First-principles data

Q: What does PBE+D3 give for hexagonal CdSe (uniaxially strained by -1.5% along [0001])?
A: The lowest optical phonon at the zone centre (negative if imaginary) is 27.09 cm⁻¹.

Task: estimate the DFT (PBE) result for rhombohedral Ga3ScO6 in R3, rhombohedral.
Answer: mean electron mass 0.31 electron masses

Measurements on V2O5 (Pmmn) find a formation enthalpy of -1551 kJ/mol (powder, 298 K, standard enthalpy quoted from the CRC Handbook).
Task: estimate the DFT-LDA result for V2O5 in C2/m.
Answer: energy of formation -2.4 eV per atom

Q: What does revPBE give for Ta2WN3 in P-62m?
A: The volume is 12 Å³ per atom.

Q: What does DFT (PBE) give for trigonal RuS2 in P-3m1, trigonal?
A: The net moment is 0.2 μB per atom.

Task: estimate the r2SCAN+D3(BJ) result for orthorhombic Cd4Zn2SeTe5 in Pmm2, orthorhombic.
Answer: computed band gap 1.1 eV

Q: What does PBE+D3(BJ) give for monoclinic Zr2Cd2P3Cl3 in C2/m, monoclinic (fixed Cd2Ti2P3Cl3 cell)?
A: The mean distance to the nearest neighbour is 2.545 Å and the mean distance from the Zr site to its 4 nearest neighbours is 2.515 Å.

Q: What does LAK give for orthorhombic VWNb2O8 in Cmm2, orthorhombic (-1.5% equibiaxial strain in (001))?
A: The density of states within about 0.4 eV of the Fermi level is 0.231 states/eV per atom, the spin polarisation near the Fermi level is 37.97 % and the largest spin moment on one atom is 2.037 μB.

Q: What does r2SCAN+rVV10 give for GeSn2S3Se3 in Cm?
A: The mean electron mass is 0.38 electron masses.

In experiments on unstrained SnSr2O4 (Cmce), the optical gap is 4.6 eV (roughly, at an unstated temperature, by optical absorption).
Q: What does HSE06@PBE give for Ruddlesden-Popper SnSr2O4 in I4/mmm, tetragonal (+1% equibiaxial strain in (001))?
A: The computed band gap is 4.4 eV.

Task: estimate the PBE+D3 result for 4H-SnS2 in P63mc, hexagonal.
Answer: volume 23 Å³ per atom

Q: What does LAK give for rock-salt HfN in Fm-3m, cubic (uniaxially strained by -3% along [001]) (remark: without LO-TO splitting)?
A: The top optical phonon is 571 cm⁻¹.

Task: estimate the PET-MAD-S 1.6+D3(BJ) (machine-learned potential) result for chalcopyrite GaAgSe2 in I-42d, tetragonal (+3% equibiaxial strain in (001)).
Answer: energy relative to the unstrained cell 6.392 meV/atom and mean in-plane stress, positive in tension 1.384 GPa

Task: estimate the DFT-LDA result for cubic CdFeCs2Ge6N6 in Fm-3m, cubic.
Answer: energy of formation 0.5 eV per atom

Task: estimate the r2SCAN meta-GGA result for monoclinic Mo2W in C2/m, monoclinic (sheared by +1.8% between the [010] and [001] axes).
Answer: mean distance to the nearest neighbour 2.718 Å, shortest distance from W to its first shell of neighbours 2.717 Å and longest distance from W to its first shell of neighbours 2.750 Å

In the lab, Fe2MnGe (alloy, P63/mmc) shows a saturation moment per atom of 1.375 μB (saturation magnetization).
Q: What does DFT (PBEsol) give for full-Heusler Fe2MnGe?
A: The net moment is 0.8 μB per atom.